Computed values

defect chalcopyrite HgGa₂Te₄ was studied in DFT (PBEsol), where its atomic volume equals 31.3 Å3/atom.

In the lab, PtZn (P4/mmm) shows a volume of 14.40 Å³/atom (diffraction). L10 PtZn (P4/mmm) was studied in DFT-LDA, where its atomic volume equals 13.7 Å3/atom.

Experimentally, unstrained HfH2 (I4/mmm) has a volume of 8.79 Å³/atom (diffraction). epsilon-HfH₂ (I4/mmm) (+1.6% biaxial strain in the (001) plane) was studied in DFT-LDA, where its atomic volume equals 8.4 Å3/atom.

Experiment gives AuCu3 (Pm-3m) a volume of 13.08 Å³/atom (diffraction). auricupride (AuCu₃) was studied in DFT (PBE), where its atomic volume equals 13.7 Å3/atom.

LiMgAs (F-43m) was studied in DFT (PBEsol), where its atomic volume equals 19.4 Å3/atom.

Measurements on RbCl (Fm-3m) at ambient pressure find a volume of 35.60 Å³/atom (diffraction). B1 RbCl (at 1 GPa) was studied in DFT (PBEsol), where its atomic volume equals 33.2 Å3/atom.

MgGeN2 (R3m) (+0.75% biaxial strain in the (0001) plane) was studied in DFT (PBEsol), where its atomic volume equals 12.1 Å3/atom.

Within DFT (PBEsol), Heusler HfNi₂Al is found to have an atomic volume of 13.6 Å3/atom.

Within PET-OMat-S (machine-learned potential), CuAu-ordered Ga₀.₅Al₀.₅N (+2.4% biaxial strain in the (001) plane) is found to have an atomic volume of 11.4 Å3/atom.

Within RPBE, ordered AlSb₀.₅P₀.₅ (R3̄m) is found to have an atomic volume of 20.3 Å3/atom.

Within DFT (PBE), NaMgGe (P4/nmm) is found to have an atomic volume of 24.2 Å3/atom.

Measurements on Ga2O3 (C2/m) find a volume of 10.44 Å³/atom (273 K, diffraction). Within DFT (PBEsol), beta-Ga₂O₃ (C2/m) is found to have an atomic volume of 10.6 Å3/atom.

As measured, Cs2SnCl6 (Fm-3m) has a volume of 30.77 Å³/atom (diffraction). vacancy-ordered double perovskite Cs₂SnCl₆ (Fm3̄m) was studied in DFT (PBEsol), where its atomic volume equals 30.8 Å3/atom.

When unstrained MgS (Fm-3m) is measured, the volume is 17.61 Å³/atom (diffraction). rock-salt MgS (Fm-3m) (+1% uniaxial strain along [001]) was studied in revPBE+D3(BJ), where its atomic volume equals 16.9 Å3/atom.

CdZn3S4 (Cm) was studied in DFT (PBEsol), where its atomic volume equals 20.6 Å3/atom.

Within DFT (PBEsol), CoCuAl2 (Fm-3m) is found to have an atomic volume of 12.0 Å3/atom.

As measured, SrF2 (Fm-3m) has a volume of 15.54 Å³/atom (diffraction). Within PW91, cubic SrF₂ is found to have an atomic volume of 16.7 Å3/atom.

Within PET-OMat-S (machine-learned potential), half-Heusler ZrCoAs is found to have an atomic volume of 16.6 Å3/atom.

Within PET-OMat-S+D3(BJ) (machine-learned potential), NaCl-type MgSe is found to have an atomic volume of 20.0 Å3/atom.

Experimentally, LiH (Fm-3m) has a volume of 8.16 Å³/atom (diffraction). LiH (Fm3̄m) was studied in PET-OMAD-S (machine-learned potential), where its atomic volume equals 7.8 Å3/atom.

As measured, Ca (Fm-3m) has a volume of 43.34 Å³/atom (diffraction). Within r2SCAN+D3(BJ), α-Ca is found to have an atomic volume of 42.3 Å3/atom.

GaSb (-3% uniaxial strain along [001]) was studied in PET-MAD-S 1.6 (machine-learned potential), where its atomic volume equals 28.6 Å3/atom.

TiWCN (P4/mmm) was studied in DFT (PBE), where its atomic volume equals 10.1 Å3/atom.

Within PET-MAD-S 1.6 (machine-learned potential), Li₂AlZn (F4̄3m) (1 + 1 superlattice) is found to have an atomic volume of 14.7 Å3/atom.